First-principles data

Sr<sub>2</sub>Ag<sub>2</sub>TeSBr<sub>2</sub> (space group Imma, #74) / TPSSh / calculated E<sub>g</sub> 1.50 eV
Na<sub>4</sub>AgI<sub>5</sub> (space group R-3m, #166), (11-20) face, 8.9 Å thick film / HSE12 / calculated E<sub>g</sub> 4.07 eV
Co3AuSb12 (space group R-3), neutral Au-on-Sb antisite (next to 2 Co), 32-atom cell / r2SCAN meta-GGA / density of states within about 0.4 eV of the Fermi energy 0.329 states/eV per atom
C1b MnRhSb / DFT (PBEsol) / density of states within about 0.4 eV of the Fermi energy 0.607 states/eV per atom / spin polarization around the Fermi energy 20.61 % / largest on-site spin moment 3.439 Bohr magnetons
CaPtPdGa<sub>2</sub> (space group I-4m2, #119), neutral vacant Ca site (VCa), periodic cell with 25 atoms / DFT-LDA / density of states within about 0.4 eV of the Fermi energy 0.473 states/eV per atom
KFeCl4 (space group P21/c) / r2SCAN meta-GGA / average volume per atom 29.4 A^3/atom; vs observed: KFeCl4 (P21): volume = 29.37 Å³/atom (293 K, diffraction)
Pt3TeSSe4 (space group P3m1), Bi substituting for Se (site 4 of 4), 1 in 16 / HSE06+D3(BJ) / energy of substitution 0.13 eV
copper diselenide (space group P6<sub>3</sub>/mmc, #194) / r2SCAN meta-GGA / average volume per atom 20.7 A^3/atom; vs observed: CuSe2 (Pnnm): volume = 20.40 Å³/atom (diffraction)
FeNiGa<sub>2</sub> (space group P4/mmm, #123) / DFT (PBEsol) / density of states within about 0.4 eV of the Fermi energy 0.565 states/eV per atom
Ca2Ta2O7 (space group C2/m), Mo substituting for Ta, 1 in 6 / HSE06 hybrid DFT / energy of substitution 3.67 eV
RhPtAl<sub>2</sub> (space group Cmmm, #65), neutral Al-on-Pt antisite defect (AlPt), periodic cell with 32 atoms / DFT (PBEsol) / density of states within about 0.4 eV of the Fermi energy 0.329 states/eV per atom
GaAlAsSb (space group R3m, #160), neutral As-on-Sb antisite defect (AsSb) (next to 1 Al and 3 Ga), 32-atom cell, chemical potentials of the pure elements / r2SCAN+D3(BJ) / defect formation enthalpy ΔH<sub>f</sub> -0.52 eV